DFT results

Crystal; Space group; System; Method; Remark; Result; experiment
rutile titanium dioxide; P4_2/mnm; -1.5% biaxial strain in the (001) plane; DFT (PBEsol); without LO-TO splitting; highest zone-center phonon 825 cm-1; unstrained TiO2 (rutile, P42/mnm): highest zone-centre phonon 826 cm⁻¹ (Raman-active B2g mode)
TiTa; Cmmm; -; rSCAN; -; "density of states within about 0.2 eV of the Fermi level 1.608 states/eV per atom; mean Fermi velocity 3.735 10⁵ m/s"; -
CaSnTi2O6; Pmm2; -; DFT (PBEsol); -; formation energy -2.82 eV/atom; -
Fe5Co3Ni2; Cmmm; -; EAM (force field); "doubtful: it relaxed to a cell whose proportions differ from the given one's by over 8%; without LO-TO splitting"; highest zone-center phonon 314 cm-1; -
Li2TaOF5; P31; -; DFT (PBE); -; hole mass (harmonic mean over directions) 3.335 m_e; -
MnVAs2Br2; Pm; at 0.5 GPa; DFT (PBEsol); -; magnetic moment 0.65 μB/atom; -
AlCo8Ta3; R3m; at 5 GPa; PW91; -; calculated band gap 0.00 eV; -
Cd4SSe2Te; Pm; -; DFT (PBEsol); -; "shortest distance from Te to its first shell of neighbours 2.766 Å; longest distance from Te to its first shell of neighbours 2.796 Å"; -
MnO3P; -; two-dimensional structure; DFT (PBE); not the ground state; electron affinity 5.27 eV; -
gamma-iron orthosilicate; Fd-3m; -; PET-OMat-S (machine-learned potential); -; volume 10.3 Å³/atom; volume 9.98 Å³/atom (296 K, diffraction)
HfPt2Sr; Amm2; -; DFT (PBE); doubtful: it includes the strain energy of another functional's geometry; formation energy -0.66 eV/atom; -
hafnium germanate; P4/mmm; -; DFT (PBEsol); -; formation energy -2.28 eV/atom; -
Al3V2As3; R32; spins alternating (10-10) planes; DFT (PBEsol); -; "density 5.577 g/cm³; mean distance to the nearest neighbour 2.509 Å"; -
tetranickel nitride; Pm-3m; -; vdW-DF-C09; -; calculated band gap 0.00 eV; -
α-O8P2Sr3; -; +1% uniaxial strain along [11-20]; WC; -; electron effective mass 0.43 m_e; -
ordered Sn0.25Si0.75O2; Immm; +3% biaxial strain in the (010) plane; DFT (PBEsol); -; "lowest optical phonon at the zone centre (negative if imaginary) -236.2 cm⁻¹; mean electronic relative permittivity 3.899; long-wavelength refractive index (mean over directions) 1.975"; -
ordered LaCl1.5Br1.5; Pm; +3.6% shear strain between [010] and [001]; DFT (PBEsol); -; "mean distance to the nearest neighbour 2.941 Å; shortest distance from Br to its first shell of neighbours 3.020 Å; longest distance from Br to its first shell of neighbours 3.693 Å"; -
Pb3Sr; Pm-3m; +2% biaxial strain in the (111) plane; r2SCAN meta-GGA; -; volume 32.3 Å³/atom; unstrained Pb3Sr (P4/mmm): volume 30.84 Å³/atom (diffraction)
α-gallium nitride; -; -; GW (G0W0 from PBE); -; calculated band gap 3.11 eV; band gap 3.3 eV (wurtzite)
Al5Rh; R-3c; -; DFT (PBEsol); -; "density 4.408 g/cm³; mean distance to the nearest neighbour 2.700 Å; lattice constant a 4.700 Å; lattice constant c 28.09 Å; mean distance from the Rh site to its 12 nearest neighbours 2.761 Å"; -
In3SbSeTe5; Cm; -; DFT (PBEsol); -; volume 29.6 Å³/atom; -
zinc-blende cadmium telluride; -; +3% biaxial strain in the (111) plane, other dimensions held; r2SCAN meta-GGA; without LO-TO splitting; highest zone-center phonon 126 cm-1; unstrained CdTe (F-43m): highest zone-centre phonon 141 cm⁻¹ (Raman scattering)
MnPtNi2; Pmmm; -; DFT (PBEsol); not the ground state; "density 12.60 g/cm³; lattice constant a 2.648 Å; mean distance from the Mn site to its 12 nearest neighbours 2.558 Å"; -
P2Se5; Fdd2; -1.2% biaxial strain in the (100) plane; r2SCAN meta-GGA; -; calculated band gap 0.69 eV; -